Simulation summary

Within r2SCANh, La4Ti3O12 (R-3) is found to have a calculated smallest valence-to-conduction band separation at the same k-point of 4.34 eV, a density of 6.36 g/cm³ and an E_compound − E_competing phases of 8 meV/atom. Experimentally, it has a band gap of 3.95 eV (powder, diffuse reflectance onset). Within r2SCAN+U, Mg3CdV2F12 (Cmm2) is found to have a ΔHf of -3.32 eV per atom. Mn5Ru6Sb5 (I-4) was studied in DFT-r2SCAN, where its density equals 8.72 g/cm³, its E_compound − E_competing phases equals 30 meV/atom, its cohesive energy (E_coh) equals 4.37 eV per atom and its density of states at the Fermi level equals 0.44 per eV per atom. Al6C3N2 (R-3m) was studied in DFT-HSE06, where its ΔHf equals -0.56 eV per atom. CsZr5O2N4 (P-3m1) was studied in DFT-r2SCAN, where its ΔHf equals -2.12 eV per atom. Within DFT-r2SCAN, GdBO3 (Pnma) is found to have an atomic volume of 11.1 Å^3/atom. In the lab, GdBO3 (P63/mmc) shows a volume of 12.60 Å³/atom (diffraction). Within DFT-HSE06, AlB31N32 (P-43m) is found to have an atomic volume of 5.9 Å^3/atom. Within HSE06 with spin-orbit coupling, InAl3Sb4 (Pmm2) is found to have a difference between the direct and fundamental band gaps (HSE06+SOC) of 0.05 eV and an Eg(HSE06) − Eg(HSE06+SOC) of 0.11 eV. NiTi(BO3)2 (R-3) was studied in r2SCANh, where its highest magnetic moment on any atom equals 1.72 Bohr magnetons, its saturation magnetization equals 0.00 T and its magnetic energy difference ΔE = E_other − EFM (lowest-energy other order) equals -2 meV per magnetic atom. LiYO2 (R-3m) was studied in DFT-r2SCAN, where its density equals 4.35 g/cm³, its E_compound − E_competing phases equals 106 meV/atom and its cohesive energy (E_coh) equals 5.91 eV per atom. In experiments on LiYO2 (phase not stated), the density is 4.12 g/cm³. Sm2Ni2In (Cmmm) was studied in DFT-r2SCAN (remark: 4f moments left out), where its net spin moment equals 0.00 μ_B/atom. Within r2SCAN+U+rVV10, Ca7MnTaW7O32 (P1) is found to have a modulus of rigidity (G) of 33 GPa and an elastic modulus (E) of 87 GPa.